{"compound": "As3Ga5PSb", "space_group": "R3m, no. 160", "method": "HSE06", "calculated minimum vertical band gap [eV]": 0.505}
{"compound": "MgSe2Zn", "space_group": "P-4m2, no. 115", "method": "DD-PBE0", "calculated minimum vertical band gap [eV]": 2.983}
{"compound": "Cd2KMg2P3", "space_group": "R-3m, no. 166", "system": "at the lattice parameters of KMg2Cd2As3", "method": "HISS", "calculated minimum vertical band gap [eV]": 1.556}
{"compound": "magnesium orthogermanate (Mg2GeO4)", "space_group": "Fd-3m, no. 227", "system": "uniaxially strained by +2.4% along [001]", "method": "HSE06", "calculated minimum vertical band gap [eV]": 5.112, "experimental value": "Mg2GeO4 (spinel, Fd-3m): optical gap 5.1 eV (film, spectroscopic ellipsometry)"}
{"compound": "strontium telluride (SrTe)", "space_group": "P63/mmc, no. 194", "method": "GW (G0W0@r2SCAN)", "calculated minimum vertical band gap [eV]": 3.609, "experimental value": "SrTe (Fm-3m): smallest direct gap 3.6 eV (optical spectroscopy)"}
{"compound": "Ag2CdSiS2Se2", "space_group": "Fmm2", "method": "Hartree-Fock", "calculated minimum vertical band gap [eV]": 8.082}
{"compound": "CaGeO8P2", "space_group": "C2/m, no. 12", "method": "LDA", "calculated minimum vertical band gap [eV]": 3.927}
{"compound": "zirconium disulfide (ZrS2)", "space_group": "R-3m, no. 166", "system": "biaxial ε∥ = -1%, (0001) plane", "method": "r2SCAN+D3(BJ)", "calculated minimum vertical band gap [eV]": 1.911}
{"compound": "BCl2KO3Zn2", "space_group": "R32, no. 155", "system": "+1.5% (0001) biaxial strain, out-of-plane dimension fixed", "method": "PBE0", "calculated minimum vertical band gap [eV]": 6.602, "strain energy [meV per atom]": 3.793, "average in-plane stress (σxx + σyy)/2 (tensile > 0) [GPa]": 1.883}
{"compound": "CdN2Si", "space_group": "I-42d, no. 122", "method": "LDA (VWN)", "calculated minimum vertical band gap [eV]": 2.299}
{"compound": "Sb2SnTe4", "space_group": "R-3m, no. 166", "system": "uniaxially strained by -1% along [1-100]", "method": "LC-ωPBE", "calculated minimum vertical band gap [eV]": 3.490}
{"compound": "Ga2InN4Sc", "space_group": "R-3m, no. 166", "system": "biaxial ε∥ = -1.2%, (0001) plane", "method": "HSE06", "calculated minimum vertical band gap [eV]": 3.136}
{"compound": "MgCd4Te5", "space_group": "R3m", "system": "+2.25% uniaxial strain along [1-100], other dimensions held", "method": "SG4", "calculated minimum vertical band gap [eV]": 0.828}
{"compound": "BiF6Ga", "space_group": "R-3, no. 148", "system": "+1% (11-20) biaxial strain, out-of-plane dimension fixed", "method": "r2SCAN", "remark": "doubtful: it relaxed to a cell whose proportions differ from the given one's by over 8%", "calculated minimum vertical band gap [eV]": 5.732}
{"compound": "MoS4Zr", "space_group": "Pm, no. 6", "method": "HISS+SOC", "remark": "doubtful", "calculated minimum vertical band gap [eV]": 0.336}
{"compound": "BeCd2O3", "space_group": "Imm2, no. 44", "method": "PBE0", "calculated minimum vertical band gap [eV]": 2.589}